Computed values

At the PET-OMAD-S (machine-learned potential) level, ZrW2N3 (P-3m1) shows an average volume per atom of 10.5 Å3/atom.
At the r²SCAN level, In2AlN3 (Immm) shows an average volume per atom of 11.3 Å3/atom.
According to SevenNet-0 (machine-learned potential), Ga6P5As (P3m1) has an average volume per atom of 21.3 Å3/atom.
At the SevenNet-l3i5 (machine-learned potential) level, SnPbZr2O6 (Pmm2) (-0.75% uniaxial strain along [010]) shows an average volume per atom of 15.1 Å3/atom.
At the PBE level, HfSnO4 (P-4m2) shows an average volume per atom of 11.6 Å3/atom.
According to PBEsol, Sr2Pd2In (C2/c) has an average volume per atom of 24.8 Å3/atom. When Sr2Pd2In (C2/c) is measured, the volume is 25.54 Å³/atom (diffraction).
According to r²SCAN, Tl3GeF7 (P4/mbm) (+0.8% biaxial strain in the (001) plane) has an average volume per atom of 17.2 Å3/atom.
At the LDA level, Na2H2OSe (Pm) shows an average volume per atom of 14.5 Å3/atom.
At the MACE-MPA-0 (machine-learned potential) level, Co2GePd2Si5 (P4mm) (remark: doubtful: it relaxed to a cell whose proportions differ from the given one's by over 8%) shows an average volume per atom of 13.3 Å3/atom.
At the LDA level, In2GaAlSb4 (R3m) (-1% uniaxial strain along [11-20]) shows an average volume per atom of 30.7 Å3/atom.
At the AM05 level, Ag3Al (Fm-3m) shows an average volume per atom of 16.4 Å3/atom.
According to PET-OMat-S (machine-learned potential), Zr3Cu (Pm-3m) (-0.5% uniaxial strain along [111]) has an average volume per atom of 20.1 Å3/atom.
At the LDA level, Hf2Ge2SeS (P4mm) shows an average volume per atom of 17.2 Å3/atom.
At the LDA level, Cd3ZnSe2Te2 (Cm) (-1% uniaxial strain along [001]) shows an average volume per atom of 28.7 Å3/atom.
At the PBE level, MnCoSn4 (I422) (+0.75% biaxial strain in the (110) plane) (remark: doubtful) shows an average volume per atom of 19.6 Å3/atom.
According to PET-OMat-S (machine-learned potential), ZrTi3NbN5 (I4mm) (-1.5% biaxial strain in the (001) plane) has an average volume per atom of 10.3 Å3/atom.